Simulation summary

Calculations on In5P4Sb (Cm) with hybrid DFT (HSE06) yield an average volume per atom of 27 A^3/atom.
With vdW-DF-C09, we obtain for CaLaMg4 (Immm) a formation energy per atom of -0.1 eV/atom.
With GFN1-xTB (tight binding), we obtain for GaAs an average volume per atom of 24 A^3/atom. In experiments on GaAs (F-43m), the volume is 22.59 Å³/atom (diffraction).
Calculations on MgNiO₂ (No. 141) ((001)-plane biaxial strain: -1%) with hybrid DFT (HSE06) (remark: not the ground state; without LO-TO splitting) yield a top zone-centre optical mode of 507 1/cm.
Calculations on TiPd₇ (No. 225) with hybrid DFT (HSE06) yield a bulk modulus of 184 GPa.
Calculations on ZnInAl (No. 129) with DFT-PBEsol yield a C33 of 110.3 GPa, a C44 of 17.70 GPa, a Poisson's ratio (Hill) of 0.353, a longitudinal wave speed cL in a polycrystal of 3.816 km/s, a vt (polycrystal) of 1.817 km/s and an elastic-constant Debye temperature TD of 228.6 K.
Calculations on ZnCdGa4O8 (C2/m) with hybrid DFT (HSE06) yield a volumetric mass density of 6.406 g/cm^3, a ⟨dNN⟩ of 1.930 Å, an a-axis lattice constant of 10.26 Å, a unit-cell edge length b of 6.047 Å, a lattice parameter c of 5.906 Å and a lattice angle β of the conventional cell of 124.2 degrees.
With rVV10, we obtain for HgSbS₃ (No. 36) a frequency of the lowest Γ-point optical mode (negative values denote imaginary frequencies) of -42.89 1/cm.
With r2SCAN+rVV10, we obtain for Cs₂Ga₂BiAsO (No. 8) (remark: doubtful) a reciprocal of the direction-averaged inverse hole effective mass of 0.348 m_e.
With hybrid DFT (HSE06), we obtain for weberite-type La₃TaO₇ (uniaxial strain ∥ [100]: -0.5%) a calculated Eg (direct) of 5.128 eV. When unstrained La3TaO7 (orthorhombic weberite, Cmcm) is measured, the band gap is 4.6 eV.
Calculations on KInH₂ (No. 63) with DFT-PBEsol yield an elastic-constant Debye temperature TD of 214.9 K.
Calculations on Au₃TaSe₄ (No. 215) with DFT-PBEsol yield a frequency of the lowest Γ-point optical mode (negative values denote imaginary frequencies) of 32.38 1/cm.